Within PBEsol, tetragonal La3CaMg2 in #123 is found to have a resistivity ρ at 300 K of 55.7 uOhm cm.

Within RPA@r2SCAN, L10 PdCu is found to have an E_f of -0.15 eV/atom. Experiment gives PdCu (Pm-3m) a formation enthalpy of -25.3 kJ/mol.

Within r2SCAN, cubic Sr6HfO8 in #225 is found to have a calculated density of 5.314 g cm⁻³, a mean distance to the closest neighbouring atom of 2.343 Å, a lattice parameter a of 10.13 Å and a ⟨d⟩ from the Hf site to its 6 NNs of 2.125 Å.

Within LDA, rhombohedral Na5Ga2 in #166 is found to have an E_f of -0.02 eV/atom.

Within BEEF-vdW, Zr3Pt6Fe2Co in C2/m is found to have a volume per atom of 15.9 A^3/atom.

Within HSE06, Sc4FeRu3 in Im-3m (remark: doubtful) is found to have a polycrystalline transverse sound velocity of 1.148 km s⁻¹ and a ΘD (elastic) of 152.5 K.

Within PBEsol, rhombohedral InGaAl3As5 in #160 (remark: doubtful) is found to have a c-axis κ_lat at 300 K of 10.33 W m-1 K-1.

rhombohedral Hf2AlC in #160 was studied in r2SCAN+SOC (remark: doubtful: it includes the strain energy of another functional's geometry), where its E_f equals -0.77 eV/atom.

tetragonal Rh6CuNiAl4 in #139 (-2.25% biaxial strain in the (100) plane, other dimensions held) was studied in HSE06, where its magnetic moment per atom equals 0.14 μB/atom.

rhombohedral CaY2TiO6 in #146 (on the lattice of CaIn2TiO6) was studied in PBEsol, where its minimum optical phonon frequency ω_min at the Γ point (imaginary modes negative) equals 158.8 cm-1, its average high-frequency dielectric constant equals 4.622, its directionally averaged long-wavelength refractive index equals 2.150 and its birefringence (ne − no) equals -0.053.

Within r2SCAN, 2H-AgInO2 in P63/mmc is found to have a theoretical band gap Eg of 0.73 eV. Experiment gives AgInO2 (R-3m) an optical gap of 2.1 eV (from a Tauc plot, at an unstated temperature, by diffuse reflectance, on a powder).

Within HSE06, monoclinic TaCoRh in #12 is found to have a volume per atom of 13.6 A^3/atom.

cubic MgNiAgIn in #216 was studied in r2SCAN, where its resistivity ρ at 300 K equals 7.5 uOhm cm.

Within r2SCAN, monoclinic Ba2SrCdS4 in #10 is found to have a ⟨d⟩ from the Cd site to its 6 NNs of 2.910 Å.

Within r2SCAN, tetragonal BaZnSiGe2 in #107 is found to have an ab-plane electron-phonon resistivity at 300 K of 12.50 uOhm cm, a phonon-limited resistivity along the c axis at 300 K of 135.2 uOhm cm, an electron-phonon coupling constant λ of 0.543 and an electronic MFP λe (T = 300 K) of 8.362 nm.

tetragonal SrAg5Cd in #119 was studied in AM05, where its average DOS within approximately ±0.2 eV of the Fermi level equals 0.412 states/eV per atom.